## intermetallic IrRhNi<sub>2</sub> (I-4m2)
SevenNet-0 (machine-learned potential) results
lowest q = 0 optical phonon frequency ν<sub>opt</sub> (minus sign if imaginary): 164.1 cm^-1

## kesterite Cu<sub>2</sub>ZnSnSe<sub>4</sub>
DFT-HSE06 results
calculated E<sub>LUMO</sub> − E<sub>HOMO</sub>: 0.795 eV

## yttrium rhodium phosphide YRh<sub>3</sub>P (I4mm)
DFT-HSE06 results
remark: doubtful: the average over energy may be far from the value at the Fermi level itself, and can even change the other way
average DOS within approximately ±0.4 eV of the Fermi level: 0.403 states/eV per atom

## iron silicide Fe<sub>2</sub>Si (P-3m1), (11-20) surface plane, 3.9 Å thick layer
SOGGA results
remark: doubtful: it includes the strain energy of another functional's geometry
surface energy γ: 2.53 J/m2

## intermetallic YbPtBi (F-43m), palladium-on-platinum substitution, substitution level 1/16
DFT-PBEsol results
substitutional energy: 0.18 eV

## intermetallic Ir<sub>2</sub>SnPb<sub>7</sub> (Cm)
DFT-r2SCAN results
average DOS within approximately ±0.4 eV of the Fermi level: 0.446 states/eV per atom
formation energy referenced to the P4/nbm phases of IrSn<sub>4</sub> and IrPb<sub>4</sub>: 3.121 meV per atom

## In4PAsSb2 (P3m1), (11-20) surface, 4.4 Å film
DFT-HSE06 results
ionization energy: 5.59 eV

## intermetallic HfZrAg<sub>2</sub> (P4mm), niobium-on-zirconium substitution, Nb doping level: 25%
OFR2 results
average DOS within approximately ±0.4 eV of the Fermi level: 0.541 states/eV per atom

## perovskite SrFeO<sub>3</sub>, nitrogen-on-oxygen substitution, substitution level 1/24
DFT-r2SCAN results
length of lattice vector a: 3.822 angstrom
average bond length at the dopant site (2 nearest neighbors): 1.858 angstrom
volumetric strain based on volume per atom: -0.413 %

## intermetallic YHfCo<sub>4</sub> (F-43m), lutetium-on-yttrium substitution, substitution level 1/4
DFT-r2SCAN results
average DOS within approximately ±0.4 eV of the Fermi level: 0.782 states/eV per atom
spin polarisation near the Fermi level: -36.49 %
highest spin magnetic moment among all atomic sites: 1.324 μ_B

## intermetallic WPt<sub>2</sub>Ni<sub>2</sub> (C2/m), (100) surface plane, 9.0 Å thick layer
HSEsol results
remark: doubtful: it includes the strain energy of another functional's geometry
surface energy γ: 3.41 J/m2

## iron nickel phosphide FeNi<sub>3</sub>P<sub>2</sub> (C2/c), (110) surface plane, 13.5 Å thick layer
BEEF-vdW results
average DOS within approximately ±0.2 eV of the Fermi level: 0.473 states/eV per atom

## tetragonal SrHfO<sub>3</sub>, rhenium-on-strontium substitution, substitution level 1/6
vdW-DF-C09 results
remark: doubtful: it includes the strain energy of another functional's geometry
substitutional energy: 11.14 eV

## ScPdGa (P-6m2), (11-20) surface, 8.7 Å film
r2SCAN+SOC results
average DOS within approximately ±0.2 eV of the Fermi level: 0.644 states/eV per atom

## Li<sub>3</sub>ClI<sub>2</sub> (Imm2), (100) surface plane, 8.6 Å thick layer
DFT-r2SCAN results
ionization energy: 6.82 eV

## Co (Fm-3m)
DFT (LDA) results
average DOS within approximately ±0.2 eV of the Fermi level: 1.171 states/eV per atom
Fermi velocity averaged over the Fermi surface: 3.670 10⁵ m/s
spin polarisation near the Fermi level: -70.20 %
highest spin magnetic moment among all atomic sites: 1.621 μ_B
E<sub>MAE</sub> (easy axis > 0): 0.000 meV per atom
MCA energy density (+ easy axis, − easy plane): 0.000 MJ/m³
observed: magnetic anisotropy constant = -0.07 MJ/m³ (fcc, 298 K); Co (cubic close-packed (fcc), nanocrystalline, Fm-3m): ordered moment = 1.8 μB (film, 21.6 nm, for Co, 300 K, SQUID magnetometry)

## titanium niobium carbide TiNbC (R3m), silicon-on-carbon substitution (site 2 of 2), substitution level 1/8
mBEEF results
average DOS within approximately ±0.4 eV of the Fermi level: 0.629 states/eV per atom

## palladium tin telluride Pd<sub>6</sub>SnTe<sub>2</sub> (P-62m)
SevenNet-l3i5 (machine-learned potential) results
V/N: 17.9 Å3/atom

## InGa<sub>5</sub>Se<sub>2</sub>S<sub>4</sub> (Cm), 2D slab, N = 2 layers
DFT (LDA) results
effective mass of electrons: 0.17 m₀

## silver lead bromide Ag<sub>2</sub>PbBr<sub>4</sub> (C2/m), (010) surface plane, 11.2 Å thick layer
DFT-r2SCAN results
calculated minimum vertical band gap: 2.328 eV

## yttrium scandium silver sulfide Y<sub>2</sub>ScAg<sub>3</sub>S<sub>6</sub> (P31m)
SCAN+rVV10 results
remark: doubtful
effective mass of electrons: 1.06 m₀

## intermetallic MgAu<sub>8</sub>Ga<sub>2</sub> (C2/m), (001) surface plane, 12.4 Å thick layer
DFT-HSE06 results
average DOS within approximately ±0.2 eV of the Fermi level: 0.251 states/eV per atom

## lead cadmium telluride Pb<sub>3</sub>CdTe<sub>4</sub> (R-3m), (11-20) surface plane, 6.7 Å thick layer
DFT-HSE06 results
calculated minimum vertical band gap: 0.960 eV

## intermetallic ScPt<sub>7</sub> (Fm-3m)
HISS results
average DOS within approximately ±0.4 eV of the Fermi level: 0.680 states/eV per atom